{"formula": "GaOCl", "case": "sheet", "xc": "HSE06@PBE", "calculated band gap [eV]": 2.45}
{"formula": "face-centered cubic Cu", "xc": "DFT (PBE)", "volume per atom [Å³/atom]": 11.8, "expt.": "volume 11.83 Å³/atom (diffraction)"}
{"formula": "Hf4Se7Te", "sg": "Pm", "case": "+3% biaxial strain in the (001) plane", "xc": "PBE+D3(BJ)", "volume per atom [Å³/atom]": 26.0}
{"formula": "HfZrTaSe6", "case": "2D sheet", "xc": "DFT-LDA", "work function φ [eV]": 5.22}